How well do first-principles methods describe EuZn5 (P6/mmm)?

Volume
- experiment: 18.40 Å³/atom (diffraction)
- experiment: 18.42 Å³/atom (diffraction)
- calculated, r2SCAN+rVV10: 17.18 Å³/atom
- calculated, DFT (r2SCAN): 17.49 Å³/atom